First-principles data

| Crystal | Symmetry | Case | Functional | Remark | Result | measured |
|---|---|---|---|---|---|---|
| ScZnAlO₄ | R3m, rhombohedral | under biaxial strain of -3% in the (0001) plane, other dimensions fixed | rigid-ion Morse (force field) | - | softest optical mode frequency at q = 0 (negative if unstable) 123.4 cm-1 | - |
| MnSnN₂ | C2/m, monoclinic | - | r2SCAN meta-GGA | doubtful: it includes the strain energy of another functional's geometry | E_form -0.11 eV/atom | - |
| ZrO₂ (zirconia) | Fm3̄m, cubic | fixed CeO₂ cell | MACE-MPA-0 (machine-learned potential) | without LO-TO splitting | top zone-centre optical mode 430 cm-1 | unstrained ZrO2 (monoclinic, P21/c): highest zone-centre phonon = 757 cm⁻¹ (highest Raman-active mode, Raman spectroscopy) |
| ordered InSb₀.₂₅P₀.₇₅ | P4̄3m, cubic | under biaxial strain of +2.4% in the (001) plane, other dimensions fixed | DFT-LDA | - | softest optical mode frequency at q = 0 (negative if unstable) 57.59 cm-1 | - |
| BaTaO₃ | Pm3̄m, cubic | - | DFT (PBE) | - | bulk modulus 178 GPa | - |
| ordered Hf₀.₅Zr₀.₅O₂ | P4̄m2, tetragonal | uniaxially strained by +1.6% along [001] | SCAN | - | computed minimum direct band gap 4.873 eV | - |
| h-magnesium oxide | P6₃/mmc, hexagonal | pressure: 12 GPa | rigid-ion Morse (force field) | - | average volume per atom 10.5 Å^3/atom | MgO (Fm-3m) at ambient pressure: volume = 9.28 Å³/atom (77 K, diffraction) |
| MgCd₂Se₃ | P3m1, trigonal | - | DFT (PBE) | - | mass density 4.662 g/cm^3; average nearest-neighbor distance ⟨d_NN⟩ 2.641 Å; unit-cell parameter a 4.341 Å; unit-cell parameter c 10.61 Å; ⟨d_NN⟩ (Se site, 4-fold coordination) 2.657 Å | - |
| Li₂CdSiO₄ | C222₁, orthorhombic | uniaxially strained by +1% along [001] | DFT (PBE) | - | average volume per atom 12.1 Å^3/atom | unstrained Li2CdSiO4 (Pnma): volume = 11.11 Å³/atom (diffraction) |
| ZnSiN₂ (zinc silicon nitride) | P3m1, trigonal | [112̄0], [11̄00] shear strain component = +2.25% | GW (G0W0@PBE) | - | computed minimum direct band gap 1.662 eV | - |
| Ru2CoNiSi8 | C2/m | +2% biaxial strain in the (001) plane | revPBE | - | density of states within about 0.4 eV of the Fermi energy 0.238 states/eV per atom | - |
| ordered In₀.₅Ga₀.₅Sb | P3m1, trigonal | - | DFT (PBEsol) | doubtful | elastic stiffness coefficient c44 19.58 GPa; polycrystalline Poisson's ratio ν (Hill average) 0.277; empirical Vickers hardness estimate 3.631 GPa; longitudinal wave velocity of the polycrystalline aggregate 3.720 km/s; transverse acoustic velocity v_T in polycrystalline form 2.067 km/s; Debye temperature derived from elastic moduli 216.9 K | - |
| Ag₃NbS₄ | P4̄3m, cubic | - | AM05+U | - | elastic stiffness coefficient c44 10.18 GPa; polycrystalline Poisson's ratio ν (Hill average) 0.273; longitudinal wave velocity of the polycrystalline aggregate 3.367 km/s; transverse acoustic velocity v_T in polycrystalline form 1.881 km/s; Debye temperature derived from elastic moduli 209.2 K | - |
| KNaNiF₄ | I4mm, tetragonal | +2% uniaxial deformation along [110], cell otherwise fixed | DFT (PBEsol) | - | maximum local spin moment 1.707 Bohr magnetons; strain energy 0.905 meV atom⁻¹; uniaxial stress (tension positive) 1.681 GPa | - |
| Na₂LiS₃ | Amm2, orthorhombic | under biaxial strain of -2% in the (001) plane | SevenNet-l3i5 (machine-learned potential) | - | strain energy 2.709 meV atom⁻¹; average of the two in-plane principal stresses (tension taken as positive) -1.059 GPa | - |
| CuWO₃ | Pm3̄m, cubic | fixed LiWO₃ cell | r2SCAN meta-GGA | - | density of states within about 0.2 eV of the Fermi energy 0.225 states/eV per atom | - |